Computed values

compound	symmetry	case	method	remark	result	experiment
tetragonal CoAu6Si	P4/mmm, #123	cell parameters taken from CoPd6Si	DFT-LDA	-	density of states within about 0.4 eV of the Fermi energy 0.657 states/eV per atom; maximum local spin moment 0.711 Bohr magnetons	-
hexagonal CsTiBr3	P63/mmc, #194	-	DFT (PBEsol)	-	lattice parameter a 7.691 Å; c-axis lattice parameter 5.847 Å; ρ_calc 4.663 g/cm³; average distance from each atom to its closest neighbor 2.845 Å; shortest center-to-vertex distance in the Br coordination polyhedron 2.633 Å; largest Br–ligand distance in the first coordination shell 2.633 Å	a = 7.64, c = 6.16 Å (hexagonal)
rhombohedral gallium nitride (GaN)	R-3m, #166	-	MACE-MPA-0 (machine-learned potential)	without LO-TO splitting	ω_max(Γ) 474 cm^-1	GaN (F-43m): highest zone-centre phonon 552 cm⁻¹
rhombohedral Ga2Al2PSb3	R3m, #160	-	DFT (PBE)	-	density of states within about 0.2 eV of the Fermi energy 0.041 states/eV per atom	-
monoclinic Au2BiSbS4	Cc, #9	-	PBEsol+D3	-	CBM effective mass 0.58 m0	-
trigonal Ga3AlP4	P3m1, #156	cell parameters taken from Ga3AlAs4	r2SCAN meta-GGA	-	average distance from each atom to its closest neighbor 2.452 Å; mean distance d_avg of the 4 nearest atoms from the P site 2.456 Å	-
monoclinic niobium pentachloride (NbCl5)	P21/c, #14	-	optB88-vdW	-	ΔHf -1.51 eV atom⁻¹	NbCl5 (monoclinic, C2/m): formation enthalpy -1.378 eV/atom (298 K)
orthorhombic La2WO6	P212121, #19	+1% axial strain in the [010] direction	r2SCAN meta-GGA	-	lattice parameter a 5.458 Å; lattice parameter b 9.517 Å; c-axis lattice parameter 10.35 Å; ρ_calc 6.891 g/cm³; average distance from each atom to its closest neighbor 2.032 Å; shortest center-to-vertex distance in the La coordination polyhedron 2.359 Å	-
orthorhombic CFTS (Cu2FeSnS4)	Fmm2, #42	+1.5% [100] uniaxial strain, lateral dimensions fixed	DFT (PBEsol)	-	maximum local spin moment 3.008 Bohr magnetons; strain energy 1.521 meV per atom; uniaxial stress (+ tensile, − compressive) 1.871 GPa	-
trigonal W2MoO9	P-3m1, #164	+0.8% axial strain in the [0001] direction	HSE06@PBE	-	computed band gap 1.93 eV	-
TiMo2ReSe8	P-6m2	-	rev-vdW-DF2	doubtful	density of states within about 0.4 eV of the Fermi energy 0.341 states/eV per atom	-
tetragonal Cd2HfTiO6	I4/m, #87	-	SevenNet-0 (machine-learned potential)	-	atomic volume 12.2 A^3/atom	-
orthorhombic TiNbSi2	Cmmm, #65	-	DFT (PBEsol)	-	lattice parameter a 3.535 Å; lattice parameter b 4.484 Å; c-axis lattice parameter 7.509 Å; ρ_calc 5.495 g/cm³; average distance from each atom to its closest neighbor 2.560 Å; shortest center-to-vertex distance in the Si coordination polyhedron 2.541 Å	-
Pt2Al	P63/mmc	-	SevenNet-l3i5 (machine-learned potential)	-	ΔHf -0.82 eV atom⁻¹	Pt2Al (Pmma): formation enthalpy -264 kJ/mol (quoted from the de Boer 1988 and Pretorius 1991 compilations)
ScInN2	R-3m	-1.5% uniaxial strain along [0001]	DFT (PBEsol)	-	static dielectric constant 41.3	-
hexagonal zirconium nitride (ZrN)	P63/mmc, #194	-3% axial strain in the [1-100] direction	DFT (PBE)	without LO-TO splitting	ω_max(Γ) 621 cm^-1	-